Simulation summary

r2SCAN run on cubic Hg3Tl (Pm-3m) (remark: doubtful) finished: mean carrier speed at the Fermi energy = 12.13 10⁵ m/s
PBE+D3(BJ) run on orthorhombic As finished: N(E) within ~0.2 eV of EF = 0.083 states/eV per atom, direction-averaged Drude plasma frequency = 1.844 eV, orientationally averaged ρλ figure of merit = 95.39 10⁻¹⁶ Ω m²
PBE+D3(BJ) run on trigonal ordered PtSe1.5Te0.5 (P-3m1) finished: atomic volume = 20.8 Å³ per atom
RPBE run on cubic Ni4O8SnTi (F-43m) (remark: not the ground state; doubtful: it includes the strain energy of another functional's geometry) finished: heat of formation = -1.19 eV per atom
PBE run on trigonal AlB3N2P2 (P3m1) finished: average electron effective mass = 0.30 m0
PBE run on GaN, +2% axial strain in the [1-100] direction finished: lattice parameter a = 3.263 Å, c-axis lattice parameter = 5.228 Å, density ρ = 5.845 g/cm^3, mean NN distance = 1.974 Å, minimum distance from N to its nearest neighbors = 1.974 Å, first-shell N bond distance (max.) = 1.984 Å; vs measured: GaN (wurtzite, P63mc): a = 3.189, c = 5.186 Å (single crystal, 5e+19 carriers per cm³, 298 K, high-pressure grown platelets); unstrained GaN (P63mc): density 6.1 g/cm³ (298 K)
PET-MAD-S 1.6 (machine-learned potential) run on tetragonal NbP (I41md), (001) in-plane biaxial strain of -3% (remark: without LO-TO splitting) finished: maximum zone-center phonon frequency (no LO-TO splitting) = 393 cm⁻¹; vs measured: unstrained NbP (I41md): highest zone-centre phonon 391 cm⁻¹ (single crystal, Raman at room temperature)
PBE run on GeI2, 2D sheet finished: average in-plane Young's modulus Y2D = 23.55 N/m